First-principles data

| crystal | symmetry | system | method | result | observed |
|---|---|---|---|---|---|
| Li2KF3 | #71 | (010) biaxial strain, ε = +0.8% | HISS | calculated VBM–CBM gap 10.60 eV | - |
| Y4NS3 | Cmmm | - | HISS | mean atomic volume 19.3 Å³/atom | - |
| Mn2P | #129 | lattice fixed to that of Mn2As | TASK | calculated VBM–CBM gap 0.00 eV | unstrained Mn2P (P-62m): band gap 0 eV (a metal, no gap) |
| CuIn2SnBi | P3m1 | - | r2SCAN meta-GGA | mean density of states in a window of roughly ±0.2 eV centred on E_F 0.507 states/eV per atom | - |